Simulation summary

formula & space group & case & functional & remark & E_vac − E_CBM [eV] & experiment \\
\hline
Mg4ZnO5 & Immm & (001) surface, 7.4 Å film & LDA & - & 3.17 & - \\
BiSbTe3 & - & free-standing 2D crystal & HSE06@PBE & - & 4.23 & - \\
GaAl2Bi3 & Imm2 & (010) surface, 20.2 Å film & r²SCAN+D4 & - & 4.12 & - \\
orthorhombic germanium monosulfide & - & free-standing 2D crystal, layer number N = 1 & rev-vdW-DF2 & - & 3.58 & GeS (Pnma): electron affinity = 4.11 eV (photoemission ionisation energy minus band gap) \\
wurtzite AlP & P63mc & (10-10) surface, 13.4 Å film & PBEsol & - & 4.05 & - \\
trigonal CdHgSeTe(11-20) surface & P3m1 & 6.6 Å thick layer & LDA & - & 4.42 & - \\
rhombohedral Li4NCl(11-20) surface & R-3m & 3.6 Å thick layer & revPBE & - & 1.19 & - \\
rhombohedral CdZn4S5(11-20) surface & R3m & 5.8 Å thick layer & PBEsol & - & 3.70 & - \\
monoclinic GeC5Si2(010) surface & Cm & 6.0 Å thick layer & PBE & - & 4.72 & - \\
monoclinic Bi2BrI5 & Cm & free-standing 2D crystal, 2-layer & HSEsol & doubtful & 4.13 & - \\
trigonal InGaSe2 & P-3m1 & free-standing 2D crystal, 3-layer & LDA & doubtful & 5.03 & - \\
SnSi3 & Pmn21 & (100) surface, 4.0 Å film, hydrogen-capped & r2SCAN & - & 2.96 & - \\
monoclinic SnGeO4(010) surface & P2_1/c & 7.0 Å thick layer & revPBE & - & 6.36 & - \\
InSb & - & (110) film, about 9 Å thick, with As for the outermost Sb & PBE & - & 4.16 & - \\
BaNCSCl & P21/m & (010) surface, 9.1 Å film & PBEsol & - & 1.76 & - \\
rhombohedral InAl4P3As2(11-20) surface & R3m & 4.0 Å thick layer & PBE & - & 3.69 & - \\